PET-OMAD-S+D3(BJ) (machine-learned potential) predicts that Cd2STe (P3m1) (+1% uniaxial strain along [11-20]) has a volume of 28 Å³/atom.
DFT (PBE) predicts that tetragonal Fe10CaSi2 (P4/nmm, #129) has a theoretical gap between filled and empty bands at the mesh's k-points, which can be wider than the band gap (0 if under 0.1 eV) of 0.00 eV.
vdW-DF predicts that trigonal NiCoGe (P3m1, #156) has a net magnetic moment of 0.1 μB/atom.
DFT (PBE) gives TiNbO4 (Cmmm) a volume of 11 Å³/atom.
SevenNet-0 (machine-learned potential) predicts that orthorhombic Sn2AuSb2 (Aea2, #41) ((001) biaxial strain, ε∥ = +2%, ε⊥ = 0) has an energy relative to the unstrained cell of 5.722 meV/atom and a mean in-plane stress, positive in tension of 1.489 GPa.
DFT (PBEsol) predicts that trigonal AlGa3N4 (P3m1, #156) has a volume of 11 Å³/atom.
In the lab, CsBr (Pm-3m) shows a highest zone-centre phonon of 76.39 cm⁻¹ (measured phonon dispersion). MACE-MPA-0 (machine-learned potential) gives rock-salt CsBr (Fm-3m) (remark: without LO-TO splitting) a highest zone-center phonon frequency of 72 cm-1.
DFT (PBEsol) predicts that GeSi7C8 (P3m1) has a mean electron effective mass of 0.36 m_e.
PW91 predicts that NiAs-type nickel(II) telluride (+0.5% biaxial strain parallel to (0001)) has a theoretical band gap of 0.0 eV.
PET-MAD-S 1.6 (machine-learned potential) gives trigonal NbTaN2 (P3m1, #156) an elastic constant C44 of 44.83 GPa, a Poisson's ratio (Hill average) of 0.379, a longitudinal speed of sound in a polycrystal of 5.781 km/s, a transverse speed of sound in a polycrystal of 2.552 km/s and an elastic Debye temperature of 365.1 K.
MACE-MPA-0 (machine-learned potential) gives tetragonal TaSc (P4/mmm, #123) (remark: without LO-TO splitting) a highest zone-center phonon frequency of 81 cm-1.
Experimentally, PtCo (P4/mmm) at ambient pressure has a volume of 13.34 Å³/atom (diffraction). r2SCAN meta-GGA gives cubic PtCo (Pm-3m, #221) (under an applied pressure of 6 GPa) a volume of 13 Å³/atom.